According to PET-OMATPES (a learned potential that was trained on r2SCAN), at its own relaxed structure and not DFT's, B2 LuIr (space group Pm-3m) has a ΔEf of -1.12 eV per atom. As measured, LuIr (Pm-3m) has a formation enthalpy of -171 kJ/mol (298 K, high temperature calorimetry).
At the DFT-HSE06 level, columbite MgNb2O6 shows a static dielectric constant ε0 of 21.7. As measured, it has a static permittivity of 21.7 (powder, microwave dielectric measurement).
According to r2SCAN+D3, AlTi4N3 MAX phase has an aggregate shear modulus of 170 GPa, a polycrystalline Young's modulus E of 405 GPa, a polycrystalline Poisson's ratio ν of 0.193, an elastic modulus C11 of 450 GPa, an elastic modulus C12 of 111 GPa and an elastic modulus C13 of 113 GPa. Experimentally, it has a shear modulus of 127 GPa (polycrystal, under 1 vol% TiN), a Young's modulus of 310 GPa (polycrystal, under 1 vol% TiN) and a Poisson's ratio of 0.22.
According to DFT (LDA), BaSnS2 (space group P21/c) has an a-axis lattice constant of 5.988 Å, a b-axis lattice constant of 11.826 Å, a unit cell dimension c of 6.129 Å and a crystallographic angle β of 97.66 °. As measured, BaSnS2 (P21/c) has a = 6.092, b = 12.162, c = 6.246 Å (monoclinic, P21/c setting, powder XRD, on the paper's own axes).
At the optB86b-vdW level, CoSb2O6 (space group P42/mnm) shows a ΔEf of -1.36 eV per atom.
At the r2SCAN with independent particles and HSE06's gap, where absorption reaches 1 per μm level, B6P (space group R-3m) (structure from r2SCAN relaxation) (remark: by direct transitions alone, 1.00 eV above the indirect gap) shows a calculated Eg (optical) of 4.22 eV. As measured, it has a band gap of 3.4 eV (rhombohedral, 298 K, indirect).
At the r2SCAN+rVV10 level, fluorite CeO2 (remark: without LO-TO splitting) shows a maximum zone-center phonon frequency (no LO-TO splitting) of 442 1/cm. Experimentally, it has a highest zone-centre phonon of 465 cm⁻¹ (fluorite).
At the r2SCAN+rVV10 level, titanite (CaTiSiO5) (space group C2/c) shows an aggregate shear modulus of 72.8 GPa, a polycrystalline Young's modulus E of 186 GPa, a polycrystalline Poisson's ratio ν of 0.278, an elastic modulus C11 of 219 GPa, an elastic modulus C12 of 82.4 GPa and an elastic modulus C13 of 67.1 GPa.
At the rVV10 level, EuTiO3 (space group Pm-3m) shows an aggregate shear modulus of 100 GPa, a polycrystalline Young's modulus E of 254 GPa, a polycrystalline Poisson's ratio ν of 0.264, an elastic modulus C11 of 331 GPa, an elastic modulus C12 of 103 GPa and an elastic modulus C13 of 103 GPa. In the lab, it shows a Young's modulus of 280 GPa (from the resonant ultrasound elastic moduli of Li et al.), a C11 of 307.2 GPa (cubic perovskite, single crystal, 288 K, resonant ultrasound spectroscopy) and a C12 of 107.1 GPa (at 288 K, by resonant ultrasound spectroscopy, on a single crystal).
According to r2SCAN+rVV10, Cs2NaBiCl6 (space group Fm-3m) has an a-axis lattice constant of 10.767 Å. Experimentally, Cs2NaBiCl6 (Fm-3m) has a = 10.843 Å (298 K, diffraction).
At the DFT-HSE06 level, alpha-Na2B4O7 shows a calculated lowest direct bandgap of 6.40 eV.
According to OFR2, chalcopyrite ZnSnP2 (space group I-42d) (remark: without LO-TO splitting) has a maximum zone-center phonon frequency (no LO-TO splitting) of 352 1/cm.
According to DFT-PBEsol, CePt2 (space group Fd-3m) has a total magnetic moment per atom of 0.20 μ_B/atom.
According to DFT-PBE, BaGa2Ge2O8 (space group P21/c) has an a-axis lattice constant of 8.869 Å, a b-axis lattice constant of 10.076 Å, a unit cell dimension c of 9.519 Å and a crystallographic angle β of 90.37 °.
At the HSEsol level, PrScO3 (space group Pnma) (remark: of the electrons alone, at long wavelengths) shows a refraction index of 2.08 and an optical anisotropy Δn of 0.0475. Measurements on PrScO3 (Pnma) find a refractive index of 2.2 (film, ellipsometry at 400 nm).
At the optB88-vdW level, inverse Heusler Fe2CoGa shows a ΔEf of -0.12 eV per atom.
According to RPBE, orthorhombic LaGaO3 (space group Pnma) has a compression modulus of 141 GPa. In experiments on LaGaO3 (Pnma), the bulk modulus is 172 GPa (isothermal equation of state from diffraction to 2.2 GPa).
According to revPBE, pyrite-type PtAs2 has an elastic modulus C33 of 279 GPa, an elastic modulus C44 of 65.0 GPa and an elastic modulus C66 of 65.0 GPa.
According to PBE+D3, inverse spinel CoFe2O4 (space group Imma) (remark: D3 may have made this false) has a compression modulus of 176 GPa. Experimentally, CoFe2O4 (Fd-3m) has a bulk modulus of 185.7 GPa.
At the B3LYP level, alpha-LiZnPO4 shows a high-frequency dielectric constant of 2.47.
At the r2SCAN+D4 level, CaTe2O5 (space group P21/c) shows a volume per atom of 16.7 Å3/atom. In the lab, it shows a volume of 16.87 Å³/atom (293 K, diffraction).
According to AM05, RuB2-type OsB2 has a compression modulus of 335 GPa. Experiment gives it a bulk modulus of 365 GPa (X-ray diffraction under pressure).
At the DFT-r2SCAN level, CaZn2P2 (space group P-3m1) shows an a-axis lattice constant of 4.013 Å and a unit cell dimension c of 6.812 Å. Measurements on CaZn2P2 (P-3m1) find a = 4.038, c = 6.836 Å (CaAl2Si2 type, X-ray diffraction).
According to PBE+D3, CrB-type PrNi has an a-axis lattice constant of 3.821 Å, a b-axis lattice constant of 10.513 Å and a unit cell dimension c of 4.309 Å. Measurements on it find a = 3.831, b = 10.543, c = 4.369 Å (diffraction, on the paper's own axes).